First-principles data

| crystal | symmetry | experiment | method | V/N [Å3/atom] |
|---|---|---|---|---|
| cadmium diarsenide | P4₁2₁2, No. 92 | - | PET-OMAD-S (machine-learned potential) | 27.0 |
| MgTi₂Nb | P4/mmm, No. 123 | - | r2SCAN+SOC | 18.6 |
| lithium niobate-type zinc metagermanate | - | - | hybrid DFT (HSE06) | 9.5 |
| Ru2AlP | Cmcm | - | DFT (PBEsol) | 13.3 |
| Mg₄Rh₂IrAu | C2/m, No. 12 | - | PET-OMAD-S (machine-learned potential) | 15.0 |
| Pt₅Cu₄ | I4/mmm, No. 139 | - | DFT (PBEsol) | 13.6 |
| Ge₂BiSbTe₆ | Cm, No. 8 | - | DFT (PBEsol) | 29.4 |
| Nb₈SeS₃ | I4mm, No. 107 | - | HSE06+D3(BJ) | 16.2 |
| Ta₂Nb₂Cr₆CoNi | P2/m, No. 10 | - | SevenNet-l3i5 (machine-learned potential) | 13.7 |
| Cr₄SnS₈ | F4̄3m, No. 216 | - | MACE-MPA-0 (machine-learned potential) | 20.0 |
| ScAu3 | Pmmn | - | TM | 17.6 |
| HfCuSiAs | P4/nmm, No. 129 | - | r2SCAN+SOC | 15.8 |
| La₂Pd₆Sn | P3̄m1, No. 164 | - | rev-vdW-DF2 | 20.4 |
| Ba4Mg4As3PO2 | Amm2 | - | GAM | 24.9 |
| NbSi₂C₃ | Imm2, No. 44 | - | DFT (r2SCAN) | 11.6 |
| Pt₃Ag₂ | P3̄m1, No. 164 | - | EAM (force field) | 15.4 |
| CaPtAl | P6̄2m, No. 189 | CaPtAl (Pnma): volume = 19.82 Å³/atom (293 K, diffraction) | PET-OMat-S (machine-learned potential) | 20.0 |
| PtCu₄Ni₂ | P1̄, No. 2 | - | DFT (r2SCAN) | 11.8 |
| germanium monosulfide | R3m, No. 160 | GeS (Pnma): volume = 20.54 Å³/atom (diffraction) | DFT (PBEsol) | 19.3 |
| ZnSb₂ | P4₃2₁2, No. 96 | - | PET-OMat-S+D3(BJ) (machine-learned potential) | 30.9 |
| NbV₃Ir₄ | I4/mmm, No. 139 | - | DFT (PBEsol) | 14.0 |
| RbWBr₆ | R3̄m, No. 166 | - | BEEF-vdW | 36.7 |
| hexagonal YGaO₃ | P6₃cm, No. 185 | - | DFT (PBEsol) | 12.2 |
| LaGa₂Ge₂ | P3̄m1, No. 164 | - | DFT (PBEsol) | 22.2 |